DFT results

- sodium lead tantalum oxide NaPb4Ta3O12 (No. 229): r2SCAN+rVV10 ΔH_f -2.28 eV per atom
- hafnium platinum selenide Hf3PtSe8 (No. 2), P-1 configuration: rev-vdW-DF2 crystallographic density D_x 7.816 g/cm^3, mean distance to the closest neighbouring atom 2.609 Å, length of lattice vector a 7.197 Å, b 7.362 Å, c lattice constant 11.50 Å
- wurtzite ZnO (P63mc), -1.2% biaxial strain in the (10-10) plane: PBEsol computed energy gap 0.72 eV; vs experimental value: unstrained ZnO (P63mc): band gap = 3.2 eV (300 K)
- uranium rhodium silicide URh2Si2 (No. 69), +2.25% (110) biaxial strain: PBEsol DOS within ~0.4 eV of E_F 1.561 states/eV per atom, maximum local spin moment 1.777 μ_B, strain-induced change in total energy 20.95 meV/atom, average in-plane stress (tensile positive) 8.818 GPa; vs experimental value: unstrained URh2Si2 (I4/mmm): ordered moment = 1.96 μB (powder, for U, 4.2 K, neutron diffraction)
- Ag6BiSbS4Se4 (No. 1): PET-MAD-S 1.6 (machine-learned potential) ΔH_f -0.13 eV per atom
- molybdenum hafnium tantalum carbide Mo3Hf2Ta3C8 (No. 10): r2SCAN ΔH_f -0.56 eV per atom
- Mg5BeSSe5 (No. 146): HSE06 Debye characteristic temperature from elastic data 295.4 K
- ZrSiS4 (No. 141): evGW0@r2SCAN computed energy gap 2.78 eV
- M'-LuTaO4 (No. 13), -1.5% (010) biaxial strain: HSE06 optical extinction coefficient at a wavelength of 589 nm 0.000
- Ag2InGaTe4 (I-42m): PBEsol (remark: without LO-TO splitting) highest optical phonon frequency at Γ 206 cm^-1
- GaBPAs (No. 160), +1.2% (0001) biaxial strain: PBEsol lowest optical phonon frequency at Γ (imaginary shown as negative) 97.47 cm^-1
- LiNbIrAl intermetallic (No. 111): PBEsol bulk modulus B_0 169 GPa
- Fe3Ni intermetallic (No. 10), +1% [100] uniaxial strain: LDA (VWN) computed energy gap 0.00 eV
- Rh5Pt intermetallic (No. 123): HSE03 computed energy gap 0.00 eV
- gold boride Au2B (No. 58), pressurized to 4 GPa: SCAN DOS within ~0.4 eV of E_F 0.296 states/eV per atom
- AuFeFBr3 (P1): r2SCAN+D3(BJ) (remark: doubtful) hole effective mass m_h* harmonically averaged over directions 0.773 m_e